{"compound": "TaHfC2", "space_group": "R-3m, #166", "method": "DFT-PBEsol", "volume [Å³/atom]": 11.6}
{"compound": "Cu2Ni3Co2", "space_group": "Cm, #8", "method": "EAM (force field)", "volume [Å³/atom]": 11.2}
{"compound": "Zn3CdO4", "space_group": "Cm, #8", "method": "DFT-PBEsol", "volume [Å³/atom]": 12.9}
{"compound": "Ba2YBiO6", "space_group": "P4/mmm", "system": "P4/mmm order with 33% unlike pairs", "method": "SevenNet-0 (machine-learned potential)", "volume [Å³/atom]": 16.9, "expt.": "Ba2YBiO6 (Fm-3m): volume = 15.73 Å³/atom (diffraction)"}
{"compound": "ScBa6K", "space_group": "P-6m2, #187", "method": "DFT-PBE", "volume [Å³/atom]": 56.4}
{"compound": "L12 Pt3V", "method": "DFT-PBE", "volume [Å³/atom]": 15.1, "expt.": "volume = 14.59 Å³/atom (diffraction)"}
{"compound": "La3Ni3Bi4", "space_group": "I-43d", "method": "DFT-PBE", "volume [Å³/atom]": 24.8}
{"compound": "AgRu", "space_group": "P4/mmm, #123", "method": "SevenNet-0 (machine-learned potential)", "volume [Å³/atom]": 15.6}
{"compound": "Mn3Ta2O8", "space_group": "C2/c", "method": "PBE+U", "volume [Å³/atom]": 13.6, "expt.": "Mn3Ta2O8 (I41/a): volume = 11.81 Å³/atom (100 K, diffraction)"}
{"compound": "MoHfN2", "space_group": "P-6m2, #187", "system": "-1.6% uniaxial strain parallel to [1-100]", "method": "PET-OMat-S (machine-learned potential)", "volume [Å³/atom]": 12.6}
{"compound": "SbB2N3", "space_group": "Cmcm, #63", "system": "external pressure of 4 GPa", "method": "rev-vdW-DF2", "volume [Å³/atom]": 10.8}
{"compound": "AlY3N4", "space_group": "P-43m, #215", "method": "PET-MAD-S 1.6 (machine-learned potential)", "volume [Å³/atom]": 16.0}
{"compound": "Zn3PbSeSTe2", "space_group": "Cm, #8", "method": "r2SCAN+SOC", "volume [Å³/atom]": 27.3}
{"compound": "C", "space_group": "Fd-3m, #227", "method": "WC", "volume [Å³/atom]": 5.6, "expt.": "volume = 5.67 Å³/atom (293 K, diffraction)"}
{"compound": "Pb3Y", "space_group": "Pm-3m, #221", "method": "optB88-vdW", "volume [Å³/atom]": 30.1, "expt.": "volume = 28.05 Å³/atom (diffraction)"}
{"compound": "Cu4In3GaO8", "space_group": "P-3m1", "system": "+1.5% biaxial strain in the (0001) plane", "method": "DFT-PBEsol", "volume [Å³/atom]": 13.3}
{"compound": "LaAlH6", "space_group": "R-3m", "method": "DFT (LDA)", "volume [Å³/atom]": 9.2}
{"compound": "rock-salt InSb", "space_group": "Fm-3m", "method": "DFT-PBEsol", "volume [Å³/atom]": 27.5, "expt.": "InSb (F-43m): volume = 34.12 Å³/atom (diffraction)"}
{"compound": "vacancy-ordered double perovskite Rb2SnCl6", "space_group": "Fm-3m", "system": "+1.5% uniaxial strain along [110]", "method": "AM05", "volume [Å³/atom]": 30.7, "expt.": "unstrained Rb2SnCl6 (Fm-3m): volume = 28.94 Å³/atom (diffraction)"}
{"compound": "NbScO4", "space_group": "P-4m2, #115", "method": "MACE-MPA-0 (machine-learned potential)", "volume [Å³/atom]": 10.9}
{"compound": "TiZrSrBaO6", "space_group": "F-43m, #216", "system": "-1% (001) biaxial strain", "method": "DFT-r2SCAN", "volume [Å³/atom]": 13.2}
{"compound": "SnMoSe4", "space_group": "P3m1", "method": "rev-vdW-DF2", "volume [Å³/atom]": 23.4}
{"compound": "TaVC2", "space_group": "R-3m, #166", "method": "DFT-PBE", "volume [Å³/atom]": 10.2}
{"compound": "Zr2SiGe", "space_group": "Pmmm, #47", "method": "DFT-PBE", "volume [Å³/atom]": 18.9}
{"compound": "2H-ZnSe", "method": "LAK", "volume [Å³/atom]": 23.8, "expt.": "volume = 22.39 Å³/atom (diffraction)"}
{"compound": "Zn2SiGeN4", "space_group": "Pc, #7", "method": "DFT (LDA)", "volume [Å³/atom]": 10.5}
{"compound": "scheelite-type WCaO4", "system": "-3% (001) biaxial strain", "method": "DFT-PBE", "volume [Å³/atom]": 13.1, "expt.": "unstrained WCaO4 (I41/a): volume = 13.02 Å³/atom (298 K, diffraction)"}
{"compound": "Ni2RuPtSi4", "space_group": "Pm, #6", "method": "DFT-r2SCAN", "volume [Å³/atom]": 13.2}
{"compound": "AlGa2N2Sb", "space_group": "I-4m2, #119", "method": "PET-MAD-S 1.6 (machine-learned potential)", "volume [Å³/atom]": 15.9}
{"compound": "PtAgMg2", "space_group": "Fm-3m, #225", "system": "external pressure of 8 GPa", "method": "DFT-PBEsol", "volume [Å³/atom]": 15.3}
{"compound": "TaNb5N6", "space_group": "Pmm2", "method": "MACE-MPA-0 (machine-learned potential)", "volume [Å³/atom]": 10.9}
{"compound": "Ge", "space_group": "Ia-3", "method": "DFT-r2SCAN", "volume [Å³/atom]": 21.2, "expt.": "Ge (Fd-3m): volume = 22.64 Å³/atom (298 K, diffraction)"}